Computed values

With HSE, we obtain for Gd2S3-type Y2O3 (space group Pnma) (-3% uniaxial strain along [010]) a calculated band gap of 4.28 eV. Measurements on unstrained Y2O3 (Ia-3) find a band gap of 5.6 eV (approximate).

With HSE06+D3, we obtain for C6FI2N3O6 (space group C2) (at 0.5 GPa) a maximum first-shell bond length around carbon of 1.474 angstrom and a relative volume change of -6.136 %.

Calculations on hexagonal V₄C₂SnPb (space group P6̄m2, No. 187) with r²SCAN yield a V/N of 13.9 A^3/atom.

With r²SCAN, we obtain for SrAg6Si2 (space group P4/mmm) a crystallographic density D_x of 7.699 g/cc, an average nearest-neighbour interatomic distance of 2.687 angstrom, a unit-cell parameter a of 4.411 angstrom, a cell parameter along the c axis of 8.769 angstrom and an average distance from the Sr site to its 16 nearest neighbors of 3.352 angstrom.

Calculations on ScZrNO2 (space group Imma) with GGA-PBEsol (remark: doubtful: the gap is so narrow that the bands may be inverted) yield a CBM effective mass of 0.22 mₑ.

With MACE-MPA-0 (machine-learned potential), we obtain for Sr2LiAl7 (space group P-4m2) an incompressibility of 49 GPa.

With GGA-PBEsol, we obtain for hexagonal InAg₃AuNi (space group P6̄m2, No. 187) (on the lattice of NiAuCu3In) an average DOS within approximately ±0.2 eV of the Fermi level of 0.317 states/eV per atom.

Calculations on Co8Pt (space group I4/mmm) with MEAM (force field) (remark: without LO-TO splitting) yield a highest phonon wavenumber at q = 0 (without LO–TO splitting) of 254 1/cm.

Calculations on Pd2NiIn (space group P4/mmm) with HSE yield a lowest optical phonon frequency at Γ (imaginary shown as negative) of 119.1 1/cm.

Calculations on orthorhombic Rh₂Cu₂WMo (space group Imm2, No. 44) with GGA-PBEsol yield a V/N of 13.5 A^3/atom.

With HSE, we obtain for tetragonal ordered In₀.₅Ga₀.₅Se (space group P4₂/m, No. 84) a threshold energy for strong absorption (10 per micrometer) of 2.583 eV, a reflectivity at 589 nm of 19.04 %, a real part of the complex refractive index at 589 nm of 2.548, an extinction coefficient at 589 nm of 0.000, a real part of the complex refractive index at 193 nm of 1.788 and an extinction coefficient at 193 nm of 1.502.

With EAM (force field), we obtain for CoFe (space group C2/m) (-1.5% biaxial strain in the (001) plane) a V/N of 11.2 A^3/atom. In experiments on unstrained CoFe (Pm-3m), the volume is 11.66 Å³/atom (diffraction).

Calculations on tetragonal Lu₃O₄Br (space group P4/mmm, No. 123) with LDA yield an E_form of -3.46 eV atom⁻¹.

Calculations on trigonal Sn₂Pd₂AgNi (space group P3m1, No. 156) with GGA-PBEsol yield a V/N of 16.2 A^3/atom.

With GGA-PBEsol, we obtain for monoclinic Ni₄TiZrHfAs₃P (space group Pm, No. 6) (+2% biaxial strain in the (001) plane) a strain energy of 9.064 meV per atom and an average in-plane stress (σ_xx + σ_yy)/2 (tensile > 0) of 4.966 GPa.

With r²SCAN, we obtain for tetragonal Mo₈Hf (space group I4/mmm, No. 139) a calculated band gap of 0.00 eV.